Task: estimate the HSE result for InAsO₄ (Cmcm).
Answer: computed band gap E_g 3.52 eV

Task: estimate the HSE result for Sr₄Fe₃O₁₀ (I4/mmm).
Answer: computed band gap E_g 0.00 eV

As measured, Pb0.5Sr0.5TiO3 (alloy) has an optical gap of 3.55 eV (film).
Q: What does r²SCAN give for SrPbTi₂O₆ (Amm2)?
A: The computed band gap E_g is 2.13 eV.

When SrP2 (P21/c) is measured, the band gap is 1.3 eV (UV-vis spectroscopy).
Q: What does HSE give for SrP2 (P21/c)?
A: The computed band gap E_g is 1.45 eV.

Q: What does DD-RSH-CAM with spin-orbit coupling give for Mg₃ZnS₄ (P4̄3m)?
A: The computed band gap E_g is 5.09 eV.

Q: What does HSE give for Cd₃ZnSe₄ (I4̄2m)?
A: The computed band gap E_g is 1.69 eV.

Task: estimate the DD-RSH-CAM with spin-orbit coupling result for scheelite CaWO₄.
Answer: computed band gap E_g 7.22 eV

Q: What does an optimally tuned hybrid with spin-orbit coupling give for AuScO₂ (P6₃/mmc)?
A: The computed band gap E_g is 3.18 eV.

Task: estimate the DD-r2SCANH result for Al2CS (P-3m1).
Answer: computed band gap E_g 4.06 eV

Q: What does r²SCAN give for Hf₂TiN₃ (I4/mmm)?
A: The computed band gap E_g is 0.00 eV.

In the lab, InTe (tetragonal TlSe-type, I4/mcm) shows a band gap of 0.4 eV (77 K, scanning tunnelling spectroscopy).
Q: What does an optimally tuned hybrid with spin-orbit coupling give for InTe (R3m)?
A: The computed band gap E_g is 0.91 eV.

Q: What does HSEsol give for Ba₂ZnO₂Cl₂ (C2/m)?
A: The computed band gap E_g is 5.50 eV.